{"formula": "CuTl₃Sb₂Te₂", "sg": "No. 115", "xc": "DFT (r2SCAN)", "mass density [g/cm3]": 7.072, "average nearest-neighbor distance ⟨dNN⟩ [Å]": 2.780, "a-axis length [Å]": 4.624, "cell length c [Å]": 12.91, "average distance from the Tl site to its 4 nearest neighbors [Å]": 2.894}
{"formula": "Mg₂ZnBe₃As₃H₃", "sg": "No. 146", "xc": "SOGGA", "remark": "doubtful: the cell and its end members may not have kept one structure", "formation energy referenced to the P3m1 phases of MgBeAsH and ZnBeAsH [meV/atom]": 13.49}
{"formula": "Cu3Au-type MnNi₃", "case": "uniaxial strain ε = +2% along [001]", "xc": "DFT-PBEsol", "cell volume per atom [Å³/atom]": 10.8, "experiment": "unstrained MnNi3 (Pm-3m): volume 11.60 Å³/atom (diffraction)"}
{"formula": "ordered Sn₀.₂₅Si₀.₇₅O₂", "sg": "No. 81", "xc": "hybrid DFT (HSE06)", "calculated bandgap energy [eV]": 5.87}
{"formula": "Hf₂TiRh₃", "sg": "No. 123", "xc": "PET-OMat-S (machine-learned potential)", "lowest zone-center optical phonon frequency (negative if imaginary) [cm-1]": 60.83}
{"formula": "CsTlI₂", "sg": "No. 160", "xc": "r2SCAN+SOC", "remark": "doubtful", "hole conductivity effective mass (directional harmonic mean) [m₀]": 1.627}
{"formula": "ordered PdNi₂Zn₂.₅Cd₀.₅", "sg": "No. 139", "xc": "DFT-PBEsol", "enthalpy of formation [eV/atom]": -0.29}
{"formula": "1T-silicon ditelluride", "xc": "DFT (r2SCAN)", "mean Fermi velocity ⟨vF⟩ [10⁵ m/s]": 5.176}
{"formula": "hexagonal cadmium selenide", "xc": "r2SCANh", "calculated minimum vertical band gap [eV]": 1.633, "experiment": "band gap 1.74 eV (hexagonal)"}
{"formula": "CaC2-type barium peroxide", "case": "+4.5% shear deformation between [001] and [110]", "xc": "MACE-MPA-0 (machine-learned potential)", "elastic strain energy [meV/atom]": 3.531, "τ [GPa]": 1.443}
{"formula": "Mg2AgAl", "sg": "P63/mmc", "xc": "MS-PBEl", "N(E) within ~0.2 eV of EF [states/eV per atom]": 0.263}
{"formula": "BaCu₂HfS₄", "sg": "No. 23", "case": "uniaxial strain ε = -2.4% along [100]", "xc": "PET-OMat-S (machine-learned potential)", "elastic strain energy [meV/atom]": 2.578, "uniaxial stress (tension positive) [GPa]": -1.418}